Computed values

SrCo2GeO6 (#63)
functional: r2SCAN+U
atomic volume: 12.2 Å³ per atom

HgCd3S4 (#215)
functional: r2SCAN+rVV10
atomic volume: 25.1 Å³ per atom

Ag4CdFe2SnO8 (#13)
functional: DFT-r2SCAN
atomic volume: 13.6 Å³ per atom

Zr4Mn6InGa (#164)
functional: DFT-r2SCAN
atomic volume: 17.8 Å³ per atom

VSeF2 (#14)
functional: r2SCAN+U+rVV10
atomic volume: 16.9 Å³ per atom

hexagonal-diamond Ge
functional: HSEsol
atomic volume: 22.3 Å³ per atom
experiment: Ge (Fd-3m): volume 22.63 Å³/atom (298 K, diffraction)

BaYZrPdAu (#63)
functional: DFT-r2SCAN
atomic volume: 29.1 Å³ per atom

Ti3WN6 (C2/m)
functional: DFT-r2SCAN
atomic volume: 11.0 Å³ per atom